Simulation summary

With DFT-r2SCAN, we obtain for Pb<sub>3</sub>Mg<sub>2</sub>Se<sub>2</sub>Te<sub>3</sub> (space group Imm2) an atomic volume of 30 Å³ per atom.
Calculations on Na<sub>2</sub>Pb<sub>2</sub>S<sub>3</sub> (space group C2/m) (-0.75% uniaxial deformation along [001]) with DFT-PBEsol yield a static k value of 41.
With rVV10, we obtain for SNF (space group P-421c) (at 2 GPa) (remark: without LO-TO splitting) a highest phonon wavenumber at q = 0 (without LO–TO splitting) of 1099 cm^-1.
Calculations on Ca<sub>6</sub>Si<sub>2</sub>O (space group Fm-3m) with DFT-PBEsol yield a longitudinal sound velocity v<sub>l</sub> (polycrystalline) of 6.453 km/s, an aggregate shear-wave velocity V<sub>S</sub> of 4.088 km/s and an elastic-constant Debye temperature T<sub>D</sub> of 467.0 K.
With DFT-PBEsol, we obtain for SnSi<sub>4</sub>O<sub>9</sub> (space group C2) an aggregate shear-wave velocity V<sub>S</sub> of 4.038 km/s and an elastic-constant Debye temperature T<sub>D</sub> of 600.0 K.
With OFR2, we obtain for HfNi<sub>2</sub>Cu (space group P4/mmm) a theoretical bandgap of 0.0 eV.
Calculations on RbHg2InSe4 (space group I222) with DFT-r2SCAN yield a formation enthalpy of -0.7 eV atom⁻¹.
Calculations on AgAu<sub>2</sub>TeSe<sub>3</sub>I (space group Cm) (uniaxial [001] strain of +3%, laterally clamped) with DFT-r2SCAN yield a ΔE vs. the undeformed cell of 2.348 meV atom⁻¹ and a uniaxial stress (+ tensile, − compressive) of 0.849 GPa.
Calculations on Ti<sub>3</sub>Si (space group Pm-3n) (keeping the V<sub>3</sub>Si lattice) with DFT-r2SCAN (remark: without LO-TO splitting) yield a highest phonon wavenumber at q = 0 (without LO–TO splitting) of 404 cm^-1.
Calculations on BaBiPO<sub>6</sub> (space group P312) with MS-PBEl yield a theoretical minimum direct energy gap of 1.664 eV.
Calculations on A15 Nb<sub>3</sub>Si (+1% uniaxial deformation along [110]) with DFT-PBEsol yield an atomic volume of 16 Å³ per atom. Experimentally, unstrained Nb3Si (Pm-3m) has a volume of 18.79 Å³/atom (diffraction).
With MACE-MPA-0+D3(BJ) (machine-learned potential), we obtain for K<sub>2</sub>Li<sub>2</sub>SnTe<sub>4</sub> (space group Fmm2) (+1.2% biaxial strain parallel to (001)) a ΔE vs. the undeformed cell of 1.211 meV atom⁻¹ and a mean in-plane stress (negative in compression) of 0.513 GPa.